Simulation summary

Compound	Space group	System	Theory	Remark	Result	experimental value
Pt3Cd	Pm-3m	-	r²SCAN	-	lattice constant a 4.012 angstrom; density 17.94 g/cm^3; mean nearest-neighbour (NN) spacing 2.837 angstrom; shortest interatomic distance d_min 2.837 angstrom	a = 3.977 Å (α', ordered Cu3Au type)
BiSbS2I2	Pmc21, orthorhombic	ultrathin sheet, 2-layer stack	PET-MAD-S 1.6+D3(BJ) (machine-learned potential)	-	energy of cleavage 0.5 J m⁻²	-
NbWAl10	P312, trigonal	-	GGA-PBEsol	doubtful	electronic density of states near the Fermi level (within about 0.4 eV) 0.295 states/eV per atom	-
Ta2NbCo9	P-3m1	(0001) surface, 6.3 Å film	GGA-PBE	-	electronic density of states near the Fermi level (within about 0.2 eV) 1.788 states/eV per atom	-
In2SbP	P3m1	-	GGA-PBE	-	compression modulus 45 GPa	-
InGaAl2O6	R3, rhombohedral	neutral indium antisite on the gallium site (In_Ga), 40 atoms/cell	GGA-PBE	-	average outward breathing displacement of the defect's nearest neighbours 0.104 angstrom; largest displacement of a host atom 0.162 angstrom	-
HPbOCl	C2/m, monoclinic	ultrathin sheet, 1L	LDA	-	calculated minimum direct band gap 3.263 eV	-
ScAlO3 (11-20) surface	R3m, rhombohedral	8.0-Å-thick slab	GGA-PBEsol	-	calculated electronic band gap 4.0 eV	-
Mg2ZnCl6	-	sulfur substitutional on chlorine (S_Cl) (next to 1 Mg and 2 Zn) in a sheet, 1-in-18 replacement	MACE-MPA-0 (machine-learned potential)	-	ΔE_sub 2.0 eV	-
Li2MnSiO4	Fmm2, orthorhombic	-	PBE+U	-	maximum local spin moment 4.657 μB	-
K2SiO3	Cmcm, orthorhombic	-	LDA	-	volume 13 Å^3/atom	K2SiO3 (P21/c): volume = 16.80 Å³/atom (diffraction)
BiBr3	-	Ti substituting for Bi in a sheet, 12.5% Ti	GGA-PBE	doubtful	calculated energy separation between the highest filled and lowest empty states 0.192 eV	-